Calculated properties

According to r²SCAN+rVV10, PaTlSe3 (space group Pnma, No. 62) has an atomic volume of 30.3 Å^3/atom.

According to GGA-PBE, δ-aluminium oxide hydroxide (space group Pmn2_1, No. 31) has a shear modulus of elasticity of 130 GPa and an elastic modulus (E) of 302 GPa. As measured, it has a shear modulus of 145.2 GPa (single crystal, Brillouin scattering).

At the r²SCAN level, K2NiF4-type SRO214 shows a heat of formation of -2.35 eV/atom.

At the r²SCAN level, CrLi2H6 (space group P-62m, No. 189) shows a heat of formation of -0.17 eV/atom.

At the r²SCAN+rVV10 level, GdInSe2 (space group R-3m) shows a theoretical Eg^dir of 0.94 eV.

According to r²SCAN with independent particles and HSE06's gap, at long wavelengths, CsGeBr2Cl (space group Cm, No. 8) (gap: HSE06, wavelength: 589, thickness: 500) has a static refractive index in the independent-particle approximation of 2.18 and a static birefringence Δn (IPA) of 0.292.

At the r²SCAN level, Rb2CdPdF6 (space group Fm-3m) shows an atomic volume of 16.7 Å^3/atom.

At the r²SCAN+rVV10 level, SnAu2HgSe4 (space group Pc, No. 7) shows an atomic volume of 27.4 Å^3/atom.

At the r²SCAN level, IrNa2Si3 (space group P6_3/mmc, No. 194) shows an atomic volume of 15.8 Å^3/atom.

According to r²SCAN+rVV10, CsPbI3 (caesium lead triiodide) (space group R-3, No. 148) has an atomic volume of 49.9 Å^3/atom. Experiment gives CsPbI3 (Pnma) a volume of 44.39 Å³/atom (293 K, diffraction).

According to r²SCAN+rVV10, KN3 (potassium azide) (space group R-3m, No. 166) has a magnetic moment per atom of 0.00 μ_B/atom.

According to GGA-PBE, SiN (silicon mononitride) (space group Cmc2_1, No. 36) has a theoretical Eg^dir of 2.36 eV.

At the r²SCAN+U level, Ba2CoO3(O2) (space group Cmcm) shows a theoretical bandgap of 0.00 eV.

According to HSE06, Ni2Se3S (space group P21) has a theoretical Eg^dir of 1.13 eV.

According to HSE06, AlLaTeO6 (space group P312, No. 149) has a theoretical bandgap of 5.47 eV.

At the r²SCAN+U level, Sr2CrOsO6 (space group R32) shows a magnetic moment per atom of 0.00 μ_B/atom. In experiments on Sr2CrOsO6 (R-3), the saturation moment per atom is 0.022 μB (polycrystal, 4.5 K, vibrating-sample magnetometry up to 35 T).

According to HSE06, Ba2LaNbO6 (space group P21/c) has a theoretical bandgap of 4.59 eV.

According to r²SCAN, FeO2H (space group R-3m) has a magnetic moment per atom of 0.00 μ_B/atom.

At the r²SCAN+rVV10 level, Mg2As2O7 (magnesium diarsenate) (space group Cm, No. 8) shows a heat of formation of -1.93 eV/atom.

At the r²SCAN+U level, Co2Rb3O5 (space group P1, No. 1) shows a theoretical Eg^dir of 1.65 eV.

According to r²SCAN+U, Pb2FeVO6 (space group I4mm) has an atomic volume of 13.2 Å^3/atom.

At the r²SCAN+U level, ilmenite-type manganese metagermanate (space group R-3, No. 148) shows an atomic volume of 10.5 Å^3/atom. Measurements on MnGeO3 (Pbca) find a volume of 12.20 Å³/atom (diffraction).

According to DD-r²SCANH with spin-orbit coupling, AuCsTe (space group Pmma, No. 51) has a theoretical bandgap of 2.28 eV.

According to HSE06, SnMgSeBr2 (space group Cmcm, No. 63) has a theoretical Eg^dir of 3.16 eV.